Simulation summary

When orthorhombic ordered Sc0.625Ga0.375N (space group C222) is calculated with DFT-LDA, the hole mass (harmonic mean over directions) is 0.454 m_e.

We ran DFT (PBEsol) on monoclinic C4H7I2NS2 (space group Cc) and found that its lattice constant a is 16.52 Å, its lattice constant b is 5.835 Å, its lattice constant c is 12.96 Å, its density is 2.603 g/cm³, its mean distance to the nearest neighbour is 1.416 Å and its β of the conventional cell is 127.8 °. When it is measured, a = 16.121, b = 5.95, c = 13.105 Å (293 K, X-ray diffraction, on the paper's own axes).

When tetragonal ZrCoNi2Al4 (space group P4/mmm) is calculated with PET-OMat-S (machine-learned potential), the bulk modulus is 133 GPa.

We ran DFT (PBEsol) on cubic TiNiAgAl (space group F-43m) (remark: without LO-TO splitting) and found that its top optical phonon is 336 cm⁻¹.

We ran BLYP on orthorhombic MoTlOF2 (space group Imma) (Imma-ordered) (remark: doubtful: it includes the strain energy of another functional's geometry) and found that its energy of formation is -1.83 eV per atom.

When hexagonal Laves phase Mn2Co3Ge (space group P63/mmc) (under biaxial strain of -1% in the (11-20) plane) is calculated with PET-OMat-S (machine-learned potential), the energy relative to the unstrained cell is 1.502 meV/atom and the mean in-plane stress, positive in tension is -1.986 GPa.

We ran DFT (PBEsol) on wurtzite-stannite Cu2CdGeS4 (space group Pmn21) (+1.6% uniaxial strain along [001], other dimensions held) and found that its calculated band gap is 0.39 eV. In experiments on unstrained Cu2CdGeS4 (orthorhombic, Pmn21), the band gap is 2.05 eV.

We ran DFT-LDA on CoPd4Zn (space group P4/mmm) and found that its volume is 13.2 Å³ per atom.

When cubic HfMnIrSn (space group F-43m) is calculated with optB88-vdW+SOC (remark: doubtful: the gap is so narrow that the bands may be inverted), the mean electron mass is 1.46 electron masses.

When Li4NCl (space group R-3m) (-1.5% biaxial strain in the (10-10) plane) is calculated with PBE0@PBE, the calculated band gap is 3.51 eV.

We ran revTPSS on rock-salt NiO (remark: not the ground state) and found that its density of states within about 0.2 eV of the Fermi level is 0.211 states/eV per atom, its mean Fermi velocity is 2.293 10⁵ m/s, its spin polarisation near the Fermi level is 38.84 % and its largest spin moment on one atom is 1.632 μB. Measurements on it find an ordered moment of 1.77 μB (for Ni).

When cubic Cs2SiF6 (space group Fm-3m) is calculated with DFT (PBEsol) (remark: without LO-TO splitting), the top optical phonon is 710 cm⁻¹. Measurements on Cs2SiF6 (Fm-3m) find a highest zone-centre phonon of 723 cm⁻¹ (powder, infrared absorption in Nujol mull).